DFT results

formula, symmetry, theory, remark, result, experiment
calcium ferrite-type magnesium aluminium oxide, "Pnma, no. 62", G0W0 with the Bethe-Salpeter equation (from r2SCAN), -, theoretical optical gap E_opt from G_0W_0 plus the Bethe-Salpeter equation 8.21 eV; lowest G₀W₀-BSE excitation energy at Q = 0 8.21 eV; theoretical Eb of the optical-gap exciton 0.51 eV, -
Ba2Sc2O5, Ima2, G0W0 with the Bethe-Salpeter equation (from r2SCAN), -, theoretical optical gap E_opt from G_0W_0 plus the Bethe-Salpeter equation 4.27 eV; lowest G₀W₀-BSE excitation energy at Q = 0 4.27 eV; theoretical Eb of the optical-gap exciton 0.37 eV, -
Y₄Al₄O₁₁, "P1, no. 1", G0W0 with the Bethe-Salpeter equation (from r2SCAN), "estimated for the indirect exciton, with the direct one at 3.34 eV", theoretical optical gap E_opt from G_0W_0 plus the Bethe-Salpeter equation 3.13 eV, -
Y3IrO6, R-3, G0W0 with the Bethe-Salpeter equation (from r2SCAN), -, theoretical optical gap E_opt from G_0W_0 plus the Bethe-Salpeter equation 2.28 eV; lowest G₀W₀-BSE excitation energy at Q = 0 2.28 eV; theoretical Eb of the optical-gap exciton 1.77 eV, -
pyrochlore scandium digermanate, -, G0W0 with the Bethe-Salpeter equation (from r2SCAN), "estimated for the indirect exciton, with the direct one at 5.69 eV", theoretical optical gap E_opt from G_0W_0 plus the Bethe-Salpeter equation 5.59 eV, -
BN, F-43m, G0W0 with the Bethe-Salpeter equation (from r2SCAN), "estimated for the indirect exciton, with the direct one at 11.26 eV", theoretical optical gap E_opt from G_0W_0 plus the Bethe-Salpeter equation 6.24 eV, band gap 6.4 eV (cubic)
Li2CaSiO4, I-42m, G0W0 with the Bethe-Salpeter equation (from r2SCAN), "estimated for the indirect exciton, with the direct one at 8.27 eV", theoretical optical gap E_opt from G_0W_0 plus the Bethe-Salpeter equation 7.79 eV, -
BaTeO3, P21/m, G0W0 with the Bethe-Salpeter equation (from r2SCAN), -, theoretical optical gap E_opt from G_0W_0 plus the Bethe-Salpeter equation 4.01 eV; lowest G₀W₀-BSE excitation energy at Q = 0 4.05 eV; theoretical Eb of the optical-gap exciton 0.86 eV, "band gap 3.7 eV (powder, diffuse reflectance)"
Ga₂MoO₆, "P4₂/mnm, no. 136", G0W0 with the Bethe-Salpeter equation (from r2SCAN), -, theoretical optical gap E_opt from G_0W_0 plus the Bethe-Salpeter equation 1.76 eV; lowest G₀W₀-BSE excitation energy at Q = 0 1.76 eV; theoretical Eb of the optical-gap exciton 0.27 eV, -
Mg₂O(SO₄), "C2/m, no. 12", G0W0 with the Bethe-Salpeter equation (from r2SCAN), -, theoretical optical gap E_opt from G_0W_0 plus the Bethe-Salpeter equation 7.41 eV; lowest G₀W₀-BSE excitation energy at Q = 0 7.42 eV; theoretical Eb of the optical-gap exciton 0.91 eV, -
MgZn₂Se₃, "Cc, no. 9", G0W0 with the Wannier-Mott model (from r2SCAN), with the binding by the Wannier-Mott model, theoretical optical gap E_opt from G_0W_0 plus the Bethe-Salpeter equation 3.15 eV; lowest G₀W₀-BSE excitation energy at Q = 0 3.15 eV, -
monticellite (calcium magnesium orthosilicate), "Pnma, no. 62", G0W0 with the Bethe-Salpeter equation (from r2SCAN), -, theoretical optical gap E_opt from G_0W_0 plus the Bethe-Salpeter equation 7.26 eV; lowest G₀W₀-BSE excitation energy at Q = 0 7.26 eV; theoretical Eb of the optical-gap exciton 0.79 eV, -
Mg₂ZnO₃, "P3̄m1, no. 164", G0W0 with the Bethe-Salpeter equation (from r2SCAN), "estimated for the indirect exciton, with the direct one at 5.65 eV", theoretical optical gap E_opt from G_0W_0 plus the Bethe-Salpeter equation 5.53 eV, -
Y₃InO₆, "R3̄, no. 148", G0W0 with the Bethe-Salpeter equation (from r2SCAN), "estimated for the indirect exciton, with the direct one at 5.47 eV", theoretical optical gap E_opt from G_0W_0 plus the Bethe-Salpeter equation 5.30 eV, "Y1.5In0.5O3 (alloy, Ia-3): band gap 4.7 eV (film, UV-vis transmission)"
Cd₁₂Zn₃SnS₁₆, "I4̄3m, no. 217", G0W0 with the Bethe-Salpeter equation (from r2SCAN), -, theoretical optical gap E_opt from G_0W_0 plus the Bethe-Salpeter equation 1.53 eV; theoretical Eb of the optical-gap exciton 0.21 eV, -
Tm₃Cu₃Sb₄, "I4̄3d, no. 220", G0W0 with the Wannier-Mott model (from r2SCAN), with the binding by the Wannier-Mott model; 4f levels left out, theoretical optical gap E_opt from G_0W_0 plus the Bethe-Salpeter equation 0.78 eV; lowest G₀W₀-BSE excitation energy at Q = 0 0.82 eV, -